Computed values

* tetragonal LaTi₂Zn in P4/mmm: HSE (remark: doubtful: it includes the strain energy of another functional's geometry) E_f 0.19 eV atom⁻¹
* tetragonal ordered CdS₀.₂Se₀.₈ in I4̄m2: Stillinger-Weber (force field) lowest zone-center optical phonon frequency (negative if imaginary) 55.79 1/cm
* monoclinic CoGe₂ in C2/m: PET-OMat-S (machine-learned potential) cell volume per atom 14.8 A^3/atom
* wurtzite TeZn, +3.38% [11̄00]/[112̄0] shear strain: M08-SO computed direct gap Eg,dir 3.630 eV; vs experiment: TeZn (P63mc): band gap 2.3 eV (nanostructure, micro-photoluminescence of single nanowires at room temperature)
* tetragonal ordered Ge₀.₉Si₀.₁ in I4̄: HSE E_f 0.01 eV atom⁻¹
* MnPdNi4 in F-43m: PBEsol+SOC net spin moment 0.87 μB per atom
* hexagonal NaSbZn in P6̄m2: HSE computed E_gap 0.53 eV
* orthorhombic MgO₃Sn in Cmcm: r²SCAN E_f -2.20 eV atom⁻¹
* α-cristobalite SiO2 in P41212, +1% biaxial strain in the (110) plane: Tersoff (force field) cell volume per atom 15.5 A^3/atom; vs experiment: unstrained SiO2 (P41212): volume 14.27 Å³/atom (diffraction)
* tetragonal BeMgP₄SiSn in I4̄: GLLB-SC effective mass of electrons 0.32 mₑ
* tetragonal Cs₂I₄Se in I4/mmm, (001)-plane biaxial strain: +1.2%: GGA-PBEsol cell volume per atom 50.1 A^3/atom
* orthorhombic ordered Ge₀.₅Si₀.₅O₂ in Cmmm: GGA-PBEsol lowest zone-center optical phonon frequency (negative if imaginary) 174.7 1/cm, Tr(κL)/3 at room temperature 50.21 W/mK, orientation-averaged phonon thermal conductivity at room temperature for isotopically pure material 52.62 W/mK
* hexagonal B₈CrV₃ in P6/mmm: GGA-PBEsol average DOS within approximately ±0.4 eV of the Fermi level 0.428 states/eV per atom, near-EF spin polarization 6.65 %, arithmetic mean of the Voigt and Reuss shear moduli 236.0 GPa, VRH Young's modulus 556.7 GPa, C11 695.4 GPa, C12 134.1 GPa
* triclinic Br₂Cl₄InTl in P1: r²SCAN (remark: doubtful) harmonic mean of the directional hole effective masses 2.702 mₑ
* tetragonal Ba₂NSbSr in P4/mmm: PET-MAD-S 1.6+D3(BJ) (machine-learned potential) cell volume per atom 30.7 A^3/atom
* triclinic Se₃SiTl₂ in P1̄: r²SCAN+rVV10 cell volume per atom 28.5 A^3/atom
* tetragonal ordered Ba₀.₅Ca₀.₅Y₂ in P4/mmm: PBEsol+SOC average DOS within approximately ±0.2 eV of the Fermi level 1.766 states/eV per atom
* orthorhombic Ag₃NbS₂Te₂ in Cmm2: r²SCAN effective mass of electrons 1.06 mₑ
* rhombohedral CdSe₂Te₂Zn₃ in R3m: r²SCAN+rVV10 harmonic mean of the directional hole effective masses 0.272 mₑ
* CaAgIn in I4/mmm: rMS-RPBEl computed E_gap 0.00 eV
* half-Heusler CoGeV: GGA-PBEsol bulk modulus K 196 GPa
* orthorhombic Al₃InP₂Sb₂ in Amm2: DFT-LDA E_f -0.25 eV atom⁻¹
* triclinic Au₂BaSeSiTe₃ in P1, -1.6% strain applied along the [100] axis: HSE lattice constant a 6.911 angstrom, lattice parameter b 7.141 angstrom, length of lattice vector c 6.977 angstrom, calculated density 6.513 g/cm3, average nearest-neighbour interatomic distance 2.579 angstrom, min. Te–1NN distance 2.523 angstrom
* tetragonal LaLuP₂ in P4/mmm: DFT-LDA cell volume per atom 23.1 A^3/atom
* tetragonal Au₄LaPd₂ in I4/mmm: PET-MAD-S 1.6 (machine-learned potential) E_f -0.53 eV atom⁻¹
* tetragonal Au₂Nb₂V in I4/mmm: optB88-vdW average DOS within approximately ±0.2 eV of the Fermi level 0.779 states/eV per atom
* orthorhombic CoNiSi₃V in I2₁2₁2₁: GGA-PBEsol E_f -0.52 eV atom⁻¹
* Nb6IrAl in Pm-3: HSE (remark: without LO-TO splitting) top zone-centre optical mode 309 1/cm
* Mo2Al in Fmmm: PET-MAD-S 1.6 (machine-learned potential) E_f -0.10 eV atom⁻¹
* monoclinic Hg₂Mg₂Se₃Te in Cm: GGA-PBEsol cell volume per atom 28.9 A^3/atom
* GdScO3 in Pnma, +3% uniaxial strain along [100], other dimensions held: GGA-PBEsol net spin moment 1.40 μB per atom
* MgB2C2 in Pnnm: DD-r²SCANH computed E_gap 2.36 eV